Computed values

## Ag5NiSn2 (Pmm2), -1% uniaxial strain along [100]
LDA results
density of states within about 0.2 eV of the Fermi energy: 0.321 states/eV per atom
σ_uniaxial (tensile > 0): -1.242 GPa

## TaVO5 (Cm), +1.5% uniaxial strain along [100]
PBEsol results
unit-cell edge length a: 12.58 Å
lattice constant b: 3.715 Å
c-axis lattice parameter: 3.878 Å
calculated density: 5.715 g/cm^3
average nearest-neighbor distance ⟨d_NN⟩: 1.798 Å
minimum first-shell distance around Ta: 1.877 Å

## InGaAlAs3 (P3m1), -4.5% biaxial strain in the (0001) plane
B3LYP results
calculated direct gap E_g,dir: 0.954 eV

## lead sulphide, sheet
PET-OMat-S (machine-learned potential) results
remark: without LO-TO splitting
highest phonon wavenumber at q = 0 (without LO–TO splitting): 263 cm^-1

## WMoSeSTe2 (P3m1), +1.5% biaxial strain in the (0001) plane
HSE06@PBE results
calculated direct gap E_g,dir: 1.118 eV

## Hf4SeS3Te4, sheet, -1% biaxial strain in its plane
PBE results
calculated bandgap: 0.00 eV

## vanadium metal (Im-3m), at 5 GPa
r2SCAN+rVV10 results
density of states within about 0.2 eV of the Fermi energy: 1.601 states/eV per atom
avg. Fermi velocity v_F: 4.283 10⁵ m/s
direction-averaged Drude plasma frequency: 8.460 eV
product of resistivity and electron mean free path, averaged over directions: 3.441 10⁻¹⁶ Ω m²
observed: V (Im-3m) at ambient pressure: plasma energy 5.29 eV (from infrared Drude fit, optical)

## LuLaRu6Si4 (P6/mmm), -1% biaxial strain in the (0001) plane
PBEsol results
atomic volume: 15.8 Å3/atom

## cubic SrZrO3 (Pm-3m)
rSCAN results
atomic volume: 14.2 Å3/atom
observed: SrZrO3 (Pnma): volume 13.79 Å³/atom (diffraction)

## nickel monoboride (Cmcm)
PBEsol results
density of states within about 0.2 eV of the Fermi energy: 0.282 states/eV per atom
avg. Fermi velocity v_F: 4.844 10⁵ m/s

## lanthanum yttriate (P3m1)
PET-OMat-S (machine-learned potential) results
atomic volume: 15.2 Å3/atom

## rhombohedral elemental antimony (R-3m), +2.25% biaxial strain in the (0001) plane
WC results
E_strain: 9.155 meV atom⁻¹
direction-averaged in-plane stress σ_ip (positive for tension): 2.098 GPa

## WMoSi4 (P4/mmm), +2% uniaxial strain along [110], other dimensions held
PBE results
density of states within about 0.2 eV of the Fermi energy: 0.085 states/eV per atom

## BaSrRu2O6 (Imm2), +3% uniaxial strain along [010], other dimensions held
PBEsol results
average nearest-neighbor distance ⟨d_NN⟩: 2.114 Å
minimum first-shell distance around O: 1.982 Å
maximum distance from O to its first-shell neighbors: 2.049 Å

## NaScSTe (P2/m), Pm order with 67% unlike pairs
PBE results
density of states within about 0.4 eV of the Fermi energy: 0.287 states/eV per atom
energy measured from that of the R3m ordering with an unlike-pair fraction of 33%: 214.3 meV atom⁻¹

## Ga2PN (P-4m2)
HSE06 results
calculated direct gap E_g,dir: 0.308 eV